Calculated properties

| crystal | space group | system | theory | remark | result | measured |
|---|---|---|---|---|---|---|
| CdHg<sub>2</sub>S<sub>2</sub>Se | C2, monoclinic | - | r2SCAN+rVV10 | - | average volume per atom 24.3 Å³/atom | - |
| Zr<sub>6</sub>RuSi<sub>2</sub> | P-62m, hexagonal | in the unit cell of Zr<sub>6</sub>RuGa<sub>2</sub> | DFT (PBEsol) | - | compression modulus 118 GPa | - |
| TaV<sub>7</sub> | I4/mmm, tetragonal | under 12 GPa | PET-MAD-S 1.6 (machine-learned potential) | - | average volume per atom 13.1 Å³/atom | - |
| BaNbAs<sub>2</sub> | R-3m, rhombohedral | - | DFT (PBEsol) | - | compression modulus 79 GPa | - |
| WMoRuNi | Pmm2, orthorhombic | - | PET-OMat-S (machine-learned potential) | - | heat of formation 0.04 eV per atom | - |
| BaLaFeNbO<sub>6</sub> | Cm, monoclinic | - | DFT (PBEsol) | - | heat of formation -2.75 eV per atom | - |
| LiGaSe2 | I-42d | - | HSE12 | - | calculated direct gap E<sub>g</sub>,dir 3.507 eV | band gap = 3.3 eV (powder, diffuse reflectance) |
| Ca<sub>3</sub>CuN<sub>2</sub>O | P4/mmm, tetragonal | +3% [001] uniaxial strain, lateral dimensions fixed | DFT-LDA | - | electronic density of states near the Fermi level (within about 0.2 eV) 0.504 states/eV per atom; strain energy per atom 9.736 meV per atom; uniaxial stress σ (positive in tension) 6.887 GPa | - |
| hexagonal MnNiSi | - | - | DFT-LDA | - | average volume per atom 10.7 Å³/atom | - |
| Ca2MnO3 | Immm | +3.6% uniaxial strain along [010] | DFT (PBEsol) | - | average volume per atom 12.7 Å³/atom | - |
| C10H4Bi2S2 | P21/c | +2% biaxial strain in the (001) plane, other dimensions held | HSE06+D3(BJ) | doubtful | calculated energy gap 0.52 eV | - |
| Ta<sub>2</sub>Nb<sub>2</sub>GeP<sub>7</sub> | P1, triclinic | - | PET-OMat-S (machine-learned potential) | without LO-TO splitting | maximum zone-center phonon frequency (no LO-TO splitting) 377 1/cm | - |
| Ti3STe5 | P3m1 | - | rev-vdW-DF2 | - | average volume per atom 25.4 Å³/atom | - |
| Sr2GeO4 | Fddd | -0.8% uniaxial strain along [100] | HSE06 hybrid DFT | - | calculated direct gap E<sub>g</sub>,dir 5.333 eV | - |
| L10 CoPt | P4/mmm, tetragonal | - | WC | - | electronic density of states near the Fermi level (within about 0.2 eV) 1.104 states/eV per atom; Fermi-surface average of v<sub>F</sub> 3.759 10⁵ m/s; spin polarization near E<sub>F</sub> -64.70 %; largest local spin magnetic moment μ<sub>spin</sub> 1.933 Bohr magnetons | ordered moment = 1.7 μB (for Co, on a powder) |
| Ga<sub>3</sub>In<sub>4</sub>As<sub>4</sub>Sb<sub>3</sub> | R3m, rhombohedral | - | r2SCAN meta-GGA | - | average volume per atom 28.7 Å³/atom | - |
| Ag2HgGeSe2Te2 | Ama2 | - | PET-OMAD-S (machine-learned potential) | - | average volume per atom 28.8 Å³/atom | - |
| Pb<sub>2</sub>Bi<sub>2</sub>S<sub>5</sub> | P-3m1, trigonal | P-3m1-type order, 29% pairs of dissimilar atoms | HSE06 hybrid DFT | - | calculated energy gap 1.22 eV | - |
| Au2GaSe3 | Cc | on the lattice of Au2GaTe3 | HSE06 hybrid DFT | - | electronic density of states near the Fermi level (within about 0.4 eV) 0.376 states/eV per atom | - |
| ScFeC<sub>2</sub> | P4/nmm, tetragonal | - | WC | - | electronic density of states near the Fermi level (within about 0.2 eV) 0.444 states/eV per atom; spin polarization near E<sub>F</sub> -46.48 %; largest local spin magnetic moment μ<sub>spin</sub> 0.924 Bohr magnetons | - |
| U<sub>3</sub>O<sub>8</sub> | Cmcm, orthorhombic | - | PBEsol+U+SOC | - | largest local spin magnetic moment μ<sub>spin</sub> 0.777 Bohr magnetons; maximum absolute site-resolved orbital moment m<sub>orb</sub> 1.357 Bohr magnetons | - |
| GeS | P4/nmm, tetragonal | - | HSE06 hybrid DFT | - | calculated energy gap 1.12 eV | GeS (Pnma): band gap = 1.65 eV |
| V<sub>2</sub>FePt<sub>5</sub> | Cmmm, orthorhombic | - | PBEsol+DMFT | - | maximum long-time d-shell magnetic moment in the paramagnetic phase 2.311 Bohr magnetons; maximum short-time (τ = 0) d-shell moment 2.614 Bohr magnetons | - |
| rhombohedral LaAlO<sub>3</sub> | R-3c, rhombohedral | - | SCAN | - | average volume per atom 10.8 Å³/atom | volume = 11.05 Å³/atom (diffraction) |